Computed values

[DFT-LDA] alpha-Sr2VO4 (space group I4/mmm), +1% biaxial strain in the (001) plane: DOS within ~0.2 eV of E_F = 0.371 states/eV per atom, spin polarization ratio near the Fermi energy = 78.65 %, largest atomic spin magnetic moment = 0.690 Bohr magnetons
[DFT (PBEsol)] L12 Pd3Au (space group Pm-3m) (remark: doubtful): Fermi-surface average of v_F = 2.507 10⁵ m/s
[PET-OMat-S (machine-learned potential)] hexagonal LaNiSb (space group P6_3/mmc): V/N = 23.8 Å^3/atom
[HSE06 hybrid DFT] orthorhombic Li3Cl2At (space group Imm2), under biaxial strain of -2.4% in the (001) plane: computed E_gap = 4.01 eV
[r2SCAN meta-GGA] tetragonal Cu2CaGeTe4 (space group I-42m): computed E_gap = 0.80 eV
[vdW-DF3-opt1] Zr3S2Se4 (space group R3), at 1 GPa: V/N = 23.1 Å^3/atom
[DFT (PBEsol)] trigonal Rb3ClBr2 (space group P-3m1), with the lattice vectors of Cs3ClBr2 (remark: without LO-TO splitting): top zone-centre optical mode = 110 cm-1
[DFT (PBEsol)] cubic CrCo2Zn (space group Fm-3m): bulk elastic modulus = 231 GPa
[rigid-ion Morse (force field)] rock-salt CaO (space group Fm-3m), uniaxially strained by -1.5% along [110] (remark: without LO-TO splitting): top zone-centre optical mode = 406 cm-1 [expt.: unstrained CaO (Fm-3m): highest zone-centre phonon = 311 cm⁻¹]
[r2SCAN meta-GGA] orthorhombic Fe6Ni3SiGe2 (space group Imm2): average distance between Si and its 8 nearest neighbours = 2.438 Å
[r2SCAN meta-GGA] tetragonal LiCa2PSe (space group P4/mmm), under biaxial strain of -3% in the (001) plane: out-of-plane strain ε_⊥ for the (001) orientation = 0.238 %
[r2SCAN meta-GGA] cubic Fr2MoAgBr6 (space group Fm-3m): lowest optical phonon frequency at Γ (imaginary shown as negative) = 35.31 cm-1
[HSE12] Ba2SnO4 (space group Pbam): computed direct band gap = 4.520 eV, hole effective mass (harmonic mean over directions) = 1.766 m₀, arithmetic mean of the Voigt and Reuss shear moduli = 40.54 GPa, E_VRH = 107.6 GPa, Poisson's ratio (Voigt–Reuss–Hill average) = 0.327, longitudinal wave velocity of the polycrystalline aggregate = 4.917 km s⁻¹
[DFT-LDA] orthorhombic ZrRhPdAu (space group Pmmm), uniaxially strained by +1.6% along [010], zero transverse strain: DOS within ~0.2 eV of E_F = 0.224 states/eV per atom, Fermi-surface average of v_F = 3.354 10⁵ m/s
[DFT-LDA] SrAgBi (space group P63/mmc): V/N = 27.8 Å^3/atom [expt.: volume = 29.10 Å³/atom (diffraction)]
[TM] cubic Ba2ScTiO6 (space group Fm-3m), with the lattice vectors of Ba2ScSnO6: DOS within ~0.2 eV of E_F = 0.674 states/eV per atom
[DFT-LDA] monoclinic Hf2ZrS2Te3Se (space group Cm): DOS within ~0.4 eV of E_F = 0.222 states/eV per atom
[HSE06 hybrid DFT] tetragonal Ta2MoNi (space group P4/mmm): θ_D from the mean sound velocity = 302.0 K
[SOGGA] Zr3N2 (space group R-3m): computed E_gap = 0.00 eV
[PET-MAD-S 1.6 (machine-learned potential)] hexagonal V4AgCuC2 (space group P-6m2): elastic stiffness c44 = 51.03 GPa, Poisson's ratio (Voigt–Reuss–Hill average) = 0.304, longitudinal wave velocity of the polycrystalline aggregate = 6.025 km s⁻¹, speed of sound (shear waves, polycrystal) = 3.198 km s⁻¹, θ_D from the mean sound velocity = 467.1 K
[DFT (PBEsol)] orthorhombic Ta2Nb2AsSb3 (space group Pmm2) (remark: without LO-TO splitting): top zone-centre optical mode = 249 cm-1
[PET-MAD-S 1.6 (machine-learned potential)] tetragonal Zr5Li (space group P4/mmm): elastic stiffness c11 = 114.2 GPa, elastic stiffness c12 = 30.07 GPa, elastic stiffness c13 = 57.49 GPa, elastic stiffness c33 = 73.12 GPa, elastic stiffness c44 = 40.88 GPa
[DFT (PBEsol)] rhombohedral Ba2LaRuO6 (space group R-3), uniaxially strained by +2% along [11-20], zero transverse strain (remark: not the ground state): largest atomic spin magnetic moment = 1.671 Bohr magnetons, ΔE vs. the undeformed cell = 3.585 meV per atom, uniaxial normal stress (compression negative) = 3.756 GPa [expt.: unstrained Ba2LaRuO6 (P-1): ordered moment = 1.96 μB (powder, for Ru, neutron diffraction)]
[rMS-RPBEl] L10 AuCu, uniaxially strained by +2% along [100], zero transverse strain: computed E_gap = 0.00 eV